Calculated properties

When Au₂AgSb [P6̄m2] is calculated with PBE+D3(BJ), the ΔHf is 0.1 eV atom⁻¹.

When In4B3P7 [Cm] is calculated with PBEsol+D3(BJ) (remark: doubtful: it includes the strain energy of another functional's geometry), the ΔHf is 0.0 eV atom⁻¹.

When CsKPb₂I₆ [P4/mmm] is calculated with MACE-MPA-0 (machine-learned potential), the ΔHf is -1.1 eV atom⁻¹.

When Y₃AlN₄ [R3̄m] is calculated with DFT-LDA, the ΔHf is -1.8 eV atom⁻¹.

We ran DFT (PBE) on La2ScAlO6 [P4/mmm] (remark: doubtful: it includes the strain energy of another functional's geometry) and found that its ΔHf is -3.3 eV atom⁻¹.

When AlNbO4 [P-4m2] is calculated with DFT (PBE), the ΔHf is -2.6 eV atom⁻¹.

When MoWCrN3 [P3m1] is calculated with MACE-MPA-0 (machine-learned potential), the ΔHf is -0.4 eV atom⁻¹.

We ran MACE-MPA-0 (machine-learned potential) on Y₃ScO₆ [R3] and found that its ΔHf is -3.6 eV atom⁻¹.

When HgZn3Te4 [P3m1] is calculated with PET-OMat-S+D3(BJ) (machine-learned potential), the ΔHf is -0.3 eV atom⁻¹.

We ran PBE+D3(BJ) on GaAl₂ [P3̄m1] and found that its ΔHf is 0.0 eV atom⁻¹.

When CaMnO₃ [R3̄] is calculated with DFT (PBEsol), the ΔHf is -2.4 eV atom⁻¹. Experiment gives CaMnO3 (Pnma) a formation enthalpy of -1238 kJ/mol, or -2.566 eV/atom (powder).

When Co3PdSi4 [R3] is calculated with MACE-MPA-0 (machine-learned potential), the ΔHf is -0.5 eV atom⁻¹.

When BaSrTi₂O₆ [P4/mmm] is calculated with SevenNet-l3i5 (machine-learned potential), the ΔHf is -3.1 eV atom⁻¹.

When PtAg₂H₂ [Immm] is calculated with PET-MAD-S 1.6 (machine-learned potential), the ΔHf is 0.1 eV atom⁻¹.

When LiAuSb [P4₂22] is calculated with r2SCAN meta-GGA, the ΔHf is -0.3 eV atom⁻¹.

We ran DFT (PBE) on PbSiSe₃ [R3m] (remark: doubtful: it includes the strain energy of another functional's geometry) and found that its ΔHf is -0.2 eV atom⁻¹.

When Ho₂Co₂In [Pbam] is calculated with DFT (PBE), the ΔHf is -0.3 eV atom⁻¹.

When B3PAsSb [P3m1] is calculated with MACE-MPA-0 (machine-learned potential), the ΔHf is 0.1 eV atom⁻¹.

We ran DFT (PBEsol) on TiGeO4 [Cmmm] and found that its ΔHf is -2.4 eV atom⁻¹.

We ran r2SCAN meta-GGA on Mg₂GeSiO₆ [R3] and found that its ΔHf is -2.6 eV atom⁻¹.

When Ta₂MoCd [Fm3̄m] is calculated with PET-OMat-S (machine-learned potential), the ΔHf is 0.3 eV atom⁻¹.

We ran PBE+U on CoSn₂As₂O₁₀ [P2₁/c] and found that its ΔHf is -1.8 eV atom⁻¹.

When Sc2InAl2N5 [R-3m] is calculated with MACE-MPA-0 (machine-learned potential), the ΔHf is -1.1 eV atom⁻¹.

When BiNbO₄ [P4̄m2] is calculated with DFT (PBE), the ΔHf is -1.7 eV atom⁻¹.

When RbCSeF₃ [P2₁/c] is calculated with DFT (PBEsol), the ΔHf is -1.5 eV atom⁻¹.

When ordered Mg₀.₇₅Zn₀.₂₅O [P4/mmm] is calculated with SevenNet-l3i5 (machine-learned potential), the ΔHf is -2.4 eV atom⁻¹.

We ran PBE+U on K₂CoAlF₇ [Imma] and found that its ΔHf is -3.2 eV atom⁻¹.

We ran RPBE on ordered K₀.₅Na₀.₅I [R3̄m] and found that its ΔHf is -1.4 eV atom⁻¹.

We ran r2SCAN meta-GGA on LaBiAl₂O₆ [P4/nbm] (remark: doubtful: it includes the strain energy of another functional's geometry) and found that its ΔHf is -2.9 eV atom⁻¹.

When LuTaO4 [P-4m2] is calculated with DFT (PBE), the ΔHf is -3.0 eV atom⁻¹.

We ran MACE-MPA-0 (machine-learned potential) on In₂GaScTe₆ [P6̄m2] and found that its ΔHf is -0.4 eV atom⁻¹.

When HCrO2 [I4/m] is calculated with DFT-LDA, the ΔHf is -1.8 eV atom⁻¹. In the lab, HCrO2 (phase not stated) shows a formation enthalpy of -1.94 eV/atom (298 K).